Simulation summary

compound & space group & case & functional & remark & result & experiment \\
\hline
ZrVN2 & R-3m & - & PET-OMAD-S (machine-learned potential) & - & volume 10.1 Å³/atom & - \\
Ag$_{2}$CdMg & Fm-3m & - & MACE-MPA-0 (machine-learned potential) & - & volume 18.9 Å³/atom & volume 18.29 Å³/atom (diffraction) \\
In8P3As5 & P2 & - & HSE06 & - & calculated band gap 0.73 eV & - \\
ScInN2 & R-3m & +3% uniaxial strain along [0001] & optB88-vdW & doubtful & electron effective mass 0.22 m_e & - \\
Au$_{2}$Br$_{5}$ClCs$_{2}$ & Fmm2 & - & PBE & - & lattice constant a 11.12 Å; lattice constant b 11.76 Å; lattice constant c 11.18 Å; density 4.970 g/cm³; mean distance to the nearest neighbour 2.750 Å; shortest distance from Cs to its first shell of neighbours 3.970 Å & - \\
spinel MgGa2O4 & Fd-3m & - & PW91 & - & volume 10.8 Å³/atom & - \\
Mo$_{2}$NbSe$_{8}$W & Pmm2 & - & rev-vdW-DF2 & - & formation energy -0.66 eV/atom & - \\
C$_{5}$NNb$_{6}$ & C2/m & - & PET-OMat-S (machine-learned potential) & - & formation energy -0.61 eV/atom & - \\
Co$_{3}$Cu$_{3}$Sn$_{2}$ & Pmm2 & uniaxial [100] strain of -2.4% & PBEsol & - & density of states within about 0.2 eV of the Fermi level 0.845 states/eV per atom; spin polarisation near the Fermi level -37.98 %; largest spin moment on one atom 0.940 μB; energy relative to the unstrained cell 4.387 meV/atom; uniaxial stress, positive in tension -4.657 GPa & - \\
Li2PdH4 & I4/mmm & - & PET-OMAD-S (machine-learned potential) & - & bulk modulus 35 GPa & - \\
AgScSe$_{2}$ & P2$_{1}$2$_{1}$2$_{1}$ & - & r2SCAN & - & electron effective mass 1.47 m_e & - \\
AlGa & R-3m & - & LDA+SOC & - & density of states within about 0.2 eV of the Fermi level 0.410 states/eV per atom; mean Fermi velocity 13.72 10⁵ m/s & - \\